* ordered Mg0.5Zn0.5S0.5Se0.5 in P3m1, (11-20)-oriented surface, 10.1 Å thick film: PBE0@PBE theoretical electronic band gap 4.15 eV
* bct C in I4/mmm: GFN1-xTB (tight binding) electron effective mass 0.59 m_0 [measured: C (diamond, Fd-3m): electron mass 0.386 m_e (single crystal, conductivity, time-resolved cyclotron resonance)]
* ordered In0.5Al0.5Te in R-3m, neutral In antisite on the Al site (In_Al), cell size N_atoms = 28: PBE mean outward relaxation of the nearest neighbours around the defect 0.195 Å, maximum host-atom displacement 0.207 Å
* potassium yttrium sulfide (KYS2) in R-3m: HSE06 theoretical lowest direct bandgap 4.097 eV
* InAlPSb in R3m, neutral In vacancy, 28-atom cell: r2SCAN (remark: doubtful: the moment doesn't fit the electron count, so bands are partly filled on this k-mesh) total spin magnetic moment of the cell 1.75 μB, max. atomic spin moment ms 0.270 μB
* BiSbSe2I2 in Pmc21, sheet, 2 layers: PBE+D3(BJ) mean distance to the closest neighbouring atom 2.857 Å, z_max − z_min of the atomic positions 22.44 Å, mean interlayer d-spacing 10.46 Å
* ZnGeN2 in R-3m, (10-10)-oriented surface, 4.3 Å thick film: HSE06+D3(BJ) (remark: doubtful) work function Φ 5.10 eV
* SnSeS in Imma, neutral S antisite on the Se site (S_Se), cell size N_atoms = 24: HSE06@PBE theoretical largest gap near EF 1.166 eV, theoretical occupied-unoccupied gap 1.166 eV [measured: SnSeS (alloy, P-3m1): band gap 1.59 eV (nanostructure, diffuse reflectance)]
* indium aluminum gallium antimonide (In3Al2GaSb6) in C2: PET-OMAD-S (machine-learned potential) K0 45 GPa
* Al2CS in R3m, (11-20)-oriented surface, 10.4 Å thick film: PBE ionization potential (IP) 4.75 eV
* bcc Cr, (1 1 1)-oriented surface, 5.7 Å thick film: AM05 (remark: doubtful: it includes the strain energy of another functional's geometry) γ_surf 4.12 J/m2 [measured: Cr (Im-3m): mean surface energy 2.3 J/m² (solid at melting point)]
* Sb4Se5S, sheet: LDA ionization potential (IP) 5.83 eV
* TiSn2GeO8 in P-1: PBE (remark: doubtful: it includes the strain energy of another functional's geometry) ΔHf -1.90 eV/atom
* pyrite-type PdSe2, (1 0 0)-oriented surface, 6.2 Å thick film: PBEsol mean distance to the closest neighbouring atom 2.463 Å, separation of the film's two opposite outermost atomic planes 4.627 Å, min. internuclear distance 2.436 Å
* magnesium cadmium zinc oxide (MgCdZn4O6) in Cm, (0 1 0)-oriented surface, 10.0 Å thick film: vdW-DF-cx conduction band minimum below the vacuum level 4.94 eV
* cesium chloride (CsCl), (001)-oriented slab, t ≈ 11 Å, outermost Cs atoms replaced with Ag: HSE06 theoretical electronic band gap 2.58 eV